Simulation summary

compound, symmetry, case, method, remark, result, observed
orthorhombic BaMg₂O₃, Immm, "(100) in-plane biaxial strain of +1.6%, no out-of-plane cell relaxation", HSE06 hybrid DFT, -, calculated minimum direct band gap 4.791 eV, -
cubic AsMo₃, Pm-3n, fixed Nb₃As cell, r2SCAN meta-GGA, -, electrical resistivity at 300 K 47.3 μΩ cm, -
Cd2HgZn3Te6, P3m1, -, Stillinger-Weber (force field), without LO-TO splitting, ω_max(Γ) 268 cm⁻¹, -
monoclinic BaNbO₆ScSr, Cm, -, DFT-LDA, doubtful, harmonic mean of the directional hole effective masses 1.795 m0, -
orthorhombic BaSbTl, Cmc2₁, -, PET-OMat-S+D3(BJ) (machine-learned potential), -, cell volume per atom 38.4 Å^3/atom, -
hexagonal CeCuGe, P6₃/mmc, +0.8% (0001) biaxial strain, HSE06 hybrid DFT, -, cell volume per atom 21.7 Å^3/atom, unstrained CeCuGe (P63/mmc): volume = 20.97 Å³/atom (diffraction)
trigonal PtZn₂, P-3m1, -, vdW-DF-C09, -, cell volume per atom 14.3 Å^3/atom, -
cubic GaPd₂Y, Fm-3m, -, GGA-PBEsol, without LO-TO splitting, ω_max(Γ) 189 cm⁻¹, -
trigonal Mg₂S₃SeZn₂, P3m1, "+2% uniaxial deformation along [11-20], cell otherwise fixed", HSE06 hybrid DFT, -, calculated minimum direct band gap 2.839 eV; E_strained − E_unstrained 2.657 meV per atom; uniaxial stress (tension positive) 1.895 GPa, -
orthorhombic BaCaGe₂Zn₂, Imm2, -, GGA-PBEsol, -, formation energy per atom -0.50 eV/atom, -
monoclinic AlGaIn₂N₃Sb, Pm, -, DFT-LDA, doubtful: it includes the strain energy of another functional's geometry, formation energy per atom -0.25 eV/atom, -
tetragonal Al₃As₂N, I-4m2, -1.5% [110] uniaxial strain, r2SCAN meta-GGA, -, lattice constant a 3.705 Å; length of lattice vector c 15.41 Å; density ρ 3.844 g/cm3; average nearest-neighbor distance 2.209 Å; minimum first-shell coordination distance d_min of Al 2.035 Å; longest Al bond length in the first coordination shell 2.384 Å, -
rhombohedral N₃V₂Zr, R32, -, GGA-PBEsol, -, D(E) averaged from about 0.4 eV below to about 0.4 eV above E_F 0.470 states/eV per atom; polycrystalline shear modulus in the Voigt-Reuss-Hill approximation 168.0 GPa; polycrystalline Young's modulus (Hill) 426.2 GPa; C11 528.6 GPa; C12 199.2 GPa; C13 162.5 GPa, -
hexagonal At₂HLu, P6₃/mmc, at p = 2 GPa, r2SCAN+D3(BJ), -, frequency of the lowest Γ-point optical mode (negative values denote imaginary frequencies) 16.21 cm⁻¹, -
V3Zn6Al2Ga, C2/m, at 8 GPa, r2SCAN meta-GGA, -, cell volume per atom 13.0 Å^3/atom, -
rhombohedral AlInO₃, R3c, -, GGA-PBEsol, without LO-TO splitting, ω_max(Γ) 676 cm⁻¹, -